formula  space group  system  method  remark  result  measured
TiAgGa  P63/mmc  biaxially strained by +0.5% in the (0001) plane  r²SCAN  -  calculated band gap 0.00 eV  -
MgSnH6  R-3  -  PBEsol  doubtful  static permittivity 14.4  -
Ge2Bi2S5  -  sheet, on the lattice of Ge2Bi2Se5  LDA  -  hole mass (harmonic mean over directions) 0.707 m_e  -
Si3Ge5  R3m  -1.5% biaxial strain in the (0001) plane  GFN1-xTB (tight binding)  doubtful: the gap is so narrow that the bands may be crossed or inverted  calculated smallest direct gap 0.491 eV  -
Sr3ZnO4  Amm2  -  HSE06  doubtful: two programs disagree under PBEsol  volume 19.6 Å³ per atom  -
CdMg4SeTe4  Imm2  -  PBEsol  -  energy of formation -0.79 eV per atom  -
Cr4Zn2CP  P-3m1  -  PBEsol  -  volume 11.5 Å³ per atom  -
Cu4Sn2SeSTe4  Cm  -  MS-B86bl  -  density of states within about 0.4 eV of the Fermi level 0.244 states/eV per atom  -
Ta6NbWC4N4  Fmm2  +1% [010] uniaxial strain  r²SCAN  -  density of states within about 0.4 eV of the Fermi level 0.426 states/eV per atom; energy relative to the unstrained cell 1.766 meV/atom; uniaxial stress, positive in tension 5.023 GPa  -
MgPb2ZnS4  I-4  -  PBEsol  -  hole mass (harmonic mean over directions) 0.756 m_e  -
Ag2ZnSiSe2Te2  C2  on the lattice of Ag2CdSiSe2Te2  HSE06  -  calculated band gap 1.02 eV  -
EuPd  Cmcm  -  r²SCAN  doubtful: the average over energy may be far from the value at the Fermi level itself, and can even change the other way  density of states within about 0.2 eV of the Fermi level 3.029 states/eV per atom  -
B8 BaO  -  biaxially strained by -3% in the (10-10) plane  AM05  doubtful  hole mass (harmonic mean over directions) 0.775 m_e  -
ScAgS2O8  C2/m  -  TASK  -  median energy of the optical transitions 12.98 eV  -
ilmenite-type ZnTiO3  -  +0.5% [0001] uniaxial strain  PET-OMat-S (machine-learned potential)  -  energy relative to the unstrained cell 0.157 meV/atom; uniaxial stress, positive in tension 0.912 GPa  -
Cs2N2F  C2/m  -  AM05  -  volume 24.8 Å³ per atom  -
Ir3Co4  R3m  +1% uniaxial strain along [1-100]  HSE06  -  net moment 1.22 μB per atom  -
FeNi2Ga  P4/mmm  -  rVV10  -  density of states within about 0.2 eV of the Fermi level 0.913 states/eV per atom; mean Fermi velocity 1.916 10⁵ m/s; spin polarisation near the Fermi level -76.85 %; largest spin moment on one atom 2.461 μB; magnetocrystalline anisotropy (positive for an easy axis) 0.067 meV/atom; magnetocrystalline anisotropy per volume (positive for an easy axis) 0.900 MJ/m³  -
Pt3Ni  P4/mmm  -  r²SCAN  -  density of states within about 0.2 eV of the Fermi level 0.806 states/eV per atom; mean Fermi velocity 4.919 10⁵ m/s; spin polarisation near the Fermi level -27.39 %; largest spin moment on one atom 1.061 μB  -
MnV5Cr2  I4/mmm  -  r²SCAN+rVV10  doubtful: a missing or small moment may come from starting with too little spin, or none  density of states within about 0.2 eV of the Fermi level 1.054 states/eV per atom  -
ZrVCu2Pb4  P4mm  -  BLYP  -  calculated band gap 0.00 eV  -
CaNa2Se2  P-3m1  at the lattice parameters of CaAg2Se2  revM06  -  calculated smallest direct gap 5.163 eV  -
Nb3Ga2  P4/mbm  -  HSE06  -  volume 16.6 Å³ per atom  volume = 16.77 Å³/atom (diffraction)
ZnFeO2  Pmmm  -  HSE06  doubtful  calculated band gap 1.15 eV  -